First-principles data

| Crystal | Space group | System | expt. | Theory | Result |
|---|---|---|---|---|---|
| GeO2 | I4_1/amd | - | - | r²SCAN | lowest optical phonon at the zone centre (negative if imaginary) 202.0 cm⁻¹ |
| GdCu2In | Fm-3m | - | volume 18.32 Å³/atom (diffraction) | PET-OMat-S (machine-learned potential) | volume 19 Å³/atom |
| LaGe2 | I4_1/amd | on the lattice of LaSi2 | unstrained LaGe2 (ThSi2 type (tI12), I41/amd): band gap 0 eV (a metal, no gap) | HSE | computed band gap 0.0 eV |
| ZnMg3SeTe2S | Pm | - | - | PET-MAD-S 1.6 (machine-learned potential) | volume 28 Å³/atom |